Simulation summary

r²SCAN run on orthorhombic Au2O3 (Fdd2, No. 43), (010) facet, 9.6 Å thick film finished: ionization energy = 6.72 eV
GGA-PBE run on monoclinic GeSi7 (Pm, No. 6), Ga_Si (site 7 of 7), substituted fraction x = 1/28 finished: substitution energy = 0.45 eV
r²SCAN run on InAl3O6 (R3), neutral Al vacancy (site 2 of 3), 40-atom cell, from the pure elements finished: formation energy = 12.96 eV
GGA-PBE run on NiAs-type CrSb, (11-20) facet, 6.0 Å thick film finished: density of states within about 0.4 eV of the Fermi level = 0.668 states/eV per atom, spin polarisation near the Fermi level = 26.11 %, largest spin moment on one atom = 3.361 μB
WC run on hexagonal VSe (P63/mmc, No. 194), (11-20) facet, 7.3 Å thick film (remark: not the ground state) finished: density of states within about 0.4 eV of the Fermi level = 1.065 states/eV per atom, spin polarisation near the Fermi level = 42.47 %, largest spin moment on one atom = 1.794 μB
PET-MAD-S 1.6 (machine-learned potential) run on cubic Ca4Cl5F3 (P-43m, No. 215) finished: formation energy = -3.11 eV/atom
SevenNet-l3i5 (machine-learned potential) run on cuprite-type Ag2O, H_O, substituted fraction x = 1/8 finished: substitution energy = 1.19 eV
r2SCAN+SOC run on Ta2CS, (11-20)-oriented film, slab thickness of about 8 Å, indexed in the ordered cell, C atoms nearest the surface replaced with Si finished: theoretical band gap = 0.00 eV
GGA-PBEsol run on B2 RuSc (Pm-3m, No. 221), (110) facet, 9.1 Å thick film finished: work function = 3.70 eV
BLYP run on tetragonal Cr2CuSe4 (I41/amd, No. 141) finished: spin polarisation near the Fermi level = 64.75 %, largest spin moment on one atom = 2.744 μB; vs experiment: Cr2CuSe4 (Fd-3m): ordered moment = 2.81 μB (for Cr, neutron diffraction)
GGA-PBEsol run on Heusler Co2MnGa (Fm-3m), (110) surface, 8.0 Å film finished: density of states within about 0.2 eV of the Fermi level = 0.997 states/eV per atom, spin polarisation near the Fermi level = 10.58 %, largest spin moment on one atom = 3.017 μB
rev-vdW-DF2 run on orthorhombic Ge2SSe (Pmc21, No. 26), two-dimensional (2D) nanosheet, 2 layers thick finished: cleavage energy = 0.49 J/m2
PBEsol+SOC run on tetragonal InPd (P4/mmm, No. 123), Hg_In, 25% Hg doping, +1% biaxial strain in the (001) plane finished: density of states within about 0.4 eV of the Fermi level = 0.422 states/eV per atom
optB88-vdW run on Nb2SeS3Br4 (Cm) finished: theoretical smallest direct gap = 1.204 eV
HSE run on monoclinic SnGeSb4Se4Te4 (Cm, No. 8), two-dimensional (2D) nanosheet, 1-layer (remark: doubtful: the step to a band edge, which was taken from another method's bands, may not hold here) finished: ionization energy = 5.06 eV
GGA-PBE run on tetragonal Mo6TaTi (P4/mmm, No. 123), Zr_Ti, substituted fraction x = 1/4 finished: density of states within about 0.4 eV of the Fermi level = 0.645 states/eV per atom
GGA-PBEsol run on cubic In4ZnMgO8 (F-43m, No. 216) finished: formation energy = -1.78 eV/atom
PBEsol+SOC run on monoclinic Ca2Br3Cl (Pm, No. 6) finished: theoretical band gap = 4.39 eV
optB88-vdW run on hexagonal CoBaO3, Sr_Ba, 25% Sr doping finished: spin polarisation near the Fermi level = -70.80 %, net spin moment of the cell = 4 μB, largest spin moment on one atom = 0.782 μB
DFT-LDA run on MnP-type PdSi (Pnma, No. 62), (001) facet, 12.1 Å thick film finished: density of states within about 0.2 eV of the Fermi level = 0.427 states/eV per atom
revPBE run on monoclinic InYSi2O7 (C2, No. 5) (remark: doubtful: it includes the strain energy of another functional's geometry) finished: formation energy = -2.51 eV/atom
GGA-PBE run on rhombohedral Ni4Pt2Fe (R-3m, No. 166), (11-20) facet, 6.6 Å thick film finished: density of states within about 0.2 eV of the Fermi level = 1.454 states/eV per atom, spin polarisation near the Fermi level = -74.79 %, largest spin moment on one atom = 3.111 μB
DFT-LDA run on monoclinic ZnBeHgCdS4 (Cm, No. 8) (remark: doubtful: it includes the strain energy of another functional's geometry) finished: energy of mixing from CdHgZn2S4 and CdHgBe2S4 in the P3m1 structure = -3.136 meV/atom
GGA-PBE run on tetragonal TaTe4 (P4/mcc, No. 124), (100) facet, 19.9 Å thick film finished: work function = 4.70 eV
GGA-PBEsol run on tetragonal NiK2O2 (I4/mmm, No. 139), P_O, 1-in-10 doping, with -1% equibiaxial strain parallel to (001) finished: net spin moment of the cell = 9.001 μB, largest spin moment on one atom = 1.204 μB
GGA-PBE run on fluorite-type SrCl2, (111) facet, 16.0 Å thick film finished: surface energy = 0.20 J/m2
DFT-LDA run on trigonal ZnCdSeTe (P3m1, No. 156), neutral Cd_Te, pure-element reservoirs, 36-atom supercell (remark: doubtful: it includes the strain energy of another functional's geometry) finished: formation energy = 3.18 eV
DFT-LDA run on orthorhombic YLaTe6 (Amm2, No. 38), two-dimensional (2D) nanosheet, 1-layer finished: density of states within about 0.2 eV of the Fermi level = 0.235 states/eV per atom
PET-OMat-S (machine-learned potential) run on orthorhombic Ti3ZrSi4 (Pmmm, No. 47) finished: volume = 15.5 Å³/atom
GGA-PBEsol run on B1 ZnO, (001) facet, 19.2 Å thick film finished: surface energy = 0.75 J/m2
GGA-PBE run on AlMg, (11-20)-oriented film, thickness ≈ 9 Å, indexed as {110} in the underlying cubic cell finished: theoretical band gap = 0.00 eV
r²SCAN run on orthorhombic Al2InP3 (Pmm2, No. 25) finished: lattice constant a = 3.964 Å, lattice constant b = 11.91 Å, lattice constant c = 5.608 Å